Q: What does r2SCAN give for R8 Si (R-3) (+1% uniaxial strain along [0001])?
A: The volume is 18.4 Å³/atom.
In experiments on unstrained Si (Fd-3m), the volume is 20.02 Å³/atom (diffraction).